{"compound": "Al₂CrNb₃C₂", "space_group": "P3m1, trigonal", "method": "PBEsol", "remark": "without LO-TO splitting", "top optical phonon [cm⁻¹]": 667}
{"compound": "NbMn3Pd12", "space_group": "P4/mmm", "method": "SevenNet-0 (machine-learned potential)", "remark": "without LO-TO splitting", "top optical phonon [cm⁻¹]": 168}
{"compound": "NbZrMoN₂", "space_group": "R3m, rhombohedral", "method": "PET-OMat-S (machine-learned potential)", "remark": "without LO-TO splitting", "top optical phonon [cm⁻¹]": 530}
{"compound": "MgS (magnesium sulphide)", "space_group": "P6₃mc, hexagonal", "system": "initialized in the P63mc phase", "measured": "MgS (Fm-3m): highest zone-centre phonon 240 cm⁻¹ (infrared spectroscopy)", "method": "r2SCAN", "remark": "doubtful: two programs disagree under PBEsol; without LO-TO splitting", "top optical phonon [cm⁻¹]": 402}
{"compound": "LuGaB2O6", "space_group": "R-3", "method": "SevenNet-0 (machine-learned potential)", "remark": "without LO-TO splitting", "top optical phonon [cm⁻¹]": 1191}
{"compound": "PbAlPd₆", "space_group": "Amm2, orthorhombic", "method": "PET-OMat-S (machine-learned potential)", "remark": "without LO-TO splitting", "top optical phonon [cm⁻¹]": 217}
{"compound": "Rb2NiBrCl2I", "space_group": "Amm2", "method": "PET-OMat-S (machine-learned potential)", "remark": "without LO-TO splitting", "top optical phonon [cm⁻¹]": 344}
{"compound": "CdO", "space_group": "Fm-3m", "measured": "highest zone-centre phonon 262 cm⁻¹ (rocksalt, infrared measurements)", "method": "LDA", "remark": "without LO-TO splitting", "top optical phonon [cm⁻¹]": 269}
{"compound": "BiSnTl", "space_group": "R3m, rhombohedral", "method": "PET-OMat-S (machine-learned potential)", "remark": "without LO-TO splitting", "top optical phonon [cm⁻¹]": 118}
{"compound": "NiRuTiSi₃", "space_group": "R3m, rhombohedral", "method": "PET-OMat-S (machine-learned potential)", "remark": "without LO-TO splitting", "top optical phonon [cm⁻¹]": 319}
{"compound": "PbSrCl₆", "space_group": "R3̄, rhombohedral", "method": "PET-MAD-S 1.6 (machine-learned potential)", "remark": "without LO-TO splitting", "top optical phonon [cm⁻¹]": 276}
{"compound": "NbTiGe₂Si₂", "space_group": "F222, orthorhombic", "method": "PET-OMat-S (machine-learned potential)", "remark": "without LO-TO splitting", "top optical phonon [cm⁻¹]": 362}
{"compound": "tetragonal CHN", "space_group": "I4mm", "system": "at 1 GPa", "method": "rVV10", "remark": "without LO-TO splitting", "top optical phonon [cm⁻¹]": 3101}
{"compound": "Sn₂MgAs₂", "space_group": "Cmc2₁, orthorhombic", "method": "PET-MAD-S 1.6 (machine-learned potential)", "remark": "without LO-TO splitting", "top optical phonon [cm⁻¹]": 229}
{"compound": "TaVO₄", "space_group": "P2/c, monoclinic", "method": "PBEsol", "remark": "without LO-TO splitting", "top optical phonon [cm⁻¹]": 751}
{"compound": "AgSmS2", "space_group": "R-3m", "method": "MACE-MPA-0 (machine-learned potential)", "remark": "without LO-TO splitting", "top optical phonon [cm⁻¹]": 254}
{"compound": "AlGa₄InSb₆", "space_group": "Pmm2, orthorhombic", "method": "PET-MAD-S 1.6 (machine-learned potential)", "remark": "without LO-TO splitting", "top optical phonon [cm⁻¹]": 323}
{"compound": "Y2O3", "space_group": "Pbca", "system": "on the lattice of In2O3", "measured": "unstrained Y2O3 (Ia-3): highest zone-centre phonon 592 cm⁻¹ (powder, Raman)", "method": "PBEsol", "remark": "without LO-TO splitting", "top optical phonon [cm⁻¹]": 681}
{"compound": "Ge3Se2S", "space_group": "Amm2", "method": "rev-vdW-DF2", "remark": "without LO-TO splitting", "top optical phonon [cm⁻¹]": 271}
{"compound": "Rh₂SrSe₆", "space_group": "P3̄1m, trigonal", "method": "MACE-MPA-0 (machine-learned potential)", "remark": "without LO-TO splitting", "top optical phonon [cm⁻¹]": 175}
{"compound": "Cu₃CoFe₄B₄", "space_group": "Amm2, orthorhombic", "method": "PET-OMat-S (machine-learned potential)", "remark": "without LO-TO splitting", "top optical phonon [cm⁻¹]": 529}
{"compound": "Al₂NiCo₃", "space_group": "Cm, monoclinic", "method": "MACE-MPA-0 (machine-learned potential)", "remark": "without LO-TO splitting", "top optical phonon [cm⁻¹]": 335}
{"compound": "NiMo₄Ti₅", "space_group": "P4/mmm, tetragonal", "method": "EAM (force field)", "remark": "without LO-TO splitting", "top optical phonon [cm⁻¹]": 260}
{"compound": "Ga₂Ti₆O", "space_group": "Fm3̄m, cubic", "method": "SG4", "remark": "without LO-TO splitting", "top optical phonon [cm⁻¹]": 517}